{"compound": "rhombohedral AlGa₂InSe₆", "space_group": "R3", "method": "LDA", "remark": "doubtful: it includes the strain energy of another functional's geometry", "formation energy [eV per atom]": -0.52}
{"compound": "orthorhombic RuTiPb₂O₆", "space_group": "Pmm2", "method": "PBEsol+U", "net magnetic moment [μB per atom]": 0.08}
{"compound": "luberoite (Pt₅Se₄)", "system": "-4.5% biaxial strain in the (001) plane, other dimensions held", "method": "PET-OMat-S (machine-learned potential)", "energy relative to the unstrained cell [meV/atom]": 83.51, "mean in-plane stress, positive in tension [GPa]": -17.37}
{"compound": "cubic perovskite lanthanum aluminate", "system": "+1.5% biaxial strain in the (111) plane", "method": "HSE06", "calculated smallest direct gap [eV]": 4.874, "experiment": "unstrained LaAlO3 (rhombohedral perovskite, R-3c): band gap = 5.5 eV (single crystal, 300 K, VUV optical absorption)"}